Computed values

monoclinic GaCuSSe (Cc, no. 9) by DFT (PBE) => formation energy from the elements -0.53 eV atom⁻¹
rhombohedral Nb$_{2}$LiKO$_{6}$ (R3, no. 146) by DFT (PBE) => calculated VBM–CBM gap 2.75 eV
A15 Ta3Si (Pm-3n) by DFT (r2SCAN) => Poisson's ratio (Voigt–Reuss–Hill average) 0.325, speed of sound (longitudinal, polycrystalline) 4.713 km s⁻¹, polycrystalline transverse sound velocity 2.401 km s⁻¹, θ$_{D}$ from elastic constants 314.2 K
VNbO4 (Cmmm) by revPBE => formation energy from the elements -2.48 eV atom⁻¹
tetragonal CrSO$_{6}$ (P4mm, no. 99) by PET-OMAD-S (machine-learned potential) => lowest zone-centre optic mode frequency (negative when imaginary) -245.2 1/cm
monoclinic Nb$_{2}$O$_{5}$ (P2/m, no. 10), -3% uniaxial strain along [010] by DFT (r2SCAN) => hole conductivity effective mass (directional harmonic mean) 1.739 m_0, axial stress under uniaxial loading (tensile positive) -9.588 GPa
tetragonal FeLaO$_{2}$S (P4/mmm, no. 123) by DFT (PBE) => density of states N(E) averaged over approximately E$_{F}$ ± 0.2 eV 0.542 states/eV per atom, spin polarization near the Fermi level -56.76 %, highest spin magnetic moment among all atomic sites 2.737 μ_B
tetragonal Al$_{2}$MnLa (P4/mmm, no. 123) by DFT (PBE) => density of states N(E) averaged over approximately E$_{F}$ ± 0.2 eV 0.879 states/eV per atom, Fermi velocity averaged over the Fermi surface 2.755 10⁵ m/s, spin polarization near the Fermi level -17.49 %, highest spin magnetic moment among all atomic sites 1.369 μ_B
rock-salt AgCl, +0.75% uniaxial strain along [110] by rSCAN => CBM effective mass 0.28 m_0; vs experiment: unstrained AgCl (Fm-3m): electron mass 0.43 m_e (polaron)
orthorhombic CdYRbN$_{2}$ (P222, no. 16), +2.4% biaxial strain in the (100) plane by PET-OMAD-S (machine-learned potential) => strain energy per atom 7.695 meV/atom, average in-plane stress (σ$_{xx}$ + σ$_{yy}$)/2 (tensile > 0) 2.062 GPa
monoclinic Ta$_{5}$C$_{3}$Si$_{2}$ (C2/m, no. 12), at 3 GPa by DFT (r2SCAN) => volume per atom 13.0 Å³ per atom
trigonal Sn$_{4}$NiAu$_{3}$ (P-3m1, no. 164) by revPBE => volume per atom 22.7 Å³ per atom
trigonal AlInSb$_{2}$ (P3m1, no. 156), P3m1 order with 33% unlike pairs by PET-MAD-S 1.6 (machine-learned potential) => volume per atom 32.1 Å³ per atom
RbAuSe (Cmcm), +3% biaxial strain in the (001) plane by DFT (r2SCAN) => volume per atom 34.2 Å³ per atom; vs experiment: unstrained RbAuSe (Cmcm): volume 31.76 Å³/atom (diffraction)
trigonal WMo$_{2}$Hf$_{3}$C$_{3}$N$_{3}$ (P31m, no. 157), +1% biaxial strain in the (0001) plane by MACE-MPA-0 (machine-learned potential) => strain energy per atom 3.273 meV/atom, average in-plane stress (σ$_{xx}$ + σ$_{yy}$)/2 (tensile > 0) 4.556 GPa
rhombohedral TaAuLiBr$_{6}$ (R3, no. 146) by rev-vdW-DF2 => D$_{calc}$ 5.908 g/cc, average distance from each atom to its closest neighbor 2.579 Å, cell length a 6.768 Å, length of lattice vector c 18.37 Å, mean first-shell distance ⟨R⟩ for the Br site 2.643 Å